Computed values

Hf3Ni2Si3 in Cmcm
functional: PBE
near-Fermi-level density of states (DOS, window half-width ≈ 0.4 eV): 0.481 states/eV per atom

LiNbO3-type TiMnO3
functional: PBEsol
largest local spin magnetic moment μ_spin: 4.152 μB
expt.: ordered moment = 3.9 μB (for Mn, at 2 K, by neutron diffraction)